We ran TPSS on Ga3B2As5 in Imm2 and found that its calculated min. direct gap is 0.752 eV.
In experiments on Sr2Ta2O7 (Cmcm) at ambient pressure, the band gap is 4.6 eV. When Sr$_{2}$Ta$_{2}$O$_{7}$ in Cmcm, orthorhombic (pressurized to 15 GPa) is calculated with RS-DDH, the calculated min. direct gap is 4.878 eV.
We ran DFT (PBEsol) on ordered KTa$_{0.5}$Nb$_{0.5}$O$_{3}$ in Imm2, orthorhombic (+1% biaxial strain parallel to (010)) and found that its calculated min. direct gap is 2.107 eV.
When unstrained MgO (Fm-3m) is measured, the band gap is 7.6 eV. When MgO (+1.5% axial strain along [111] at fixed cross-section) is calculated with WC, the calculated min. direct gap is 4.431 eV.
When Cd$_{3}$HgZn$_{2}$Te$_{6}$ in P3m1, trigonal (pressurized to 0.5 GPa) is calculated with HSE06 hybrid DFT, the calculated min. direct gap is 1.107 eV.
We ran LMBJ on TiSiO$_{4}$ in I4$_{1}$/a, tetragonal (in the unit cell of ZrSiO$_{4}$) and found that its calculated min. direct gap is 3.169 eV.
When TlHGeF6 in P1 is calculated with DFT (PBEsol) (remark: doubtful), the calculated min. direct gap is 5.010 eV.
When SrSiO$_{3}$ in Pm$\bar{3}$m, cubic (uniaxially strained by -2.4% along [110]) is calculated with HSE06 hybrid DFT, the calculated min. direct gap is 5.462 eV.
We ran vdW-DF-C09 on Ca2ZnO2ClBr in I4mm and found that its calculated min. direct gap is 3.161 eV.
We ran evGW@r²SCAN on AlAsO$_{4}$ in Cmcm, orthorhombic and found that its calculated min. direct gap is 7.001 eV.
We ran DD-r²SCANH on CNH$_{6}$F in R3m, rhombohedral (ε$_{biax}$ = +1.5% in the (0001) plane, all other strains zero) and found that its calculated min. direct gap is 11.79 eV.
When Be2Cd3Te5 in I-4m2 is calculated with DD-r²SCANH+SOC, the calculated min. direct gap is 2.245 eV.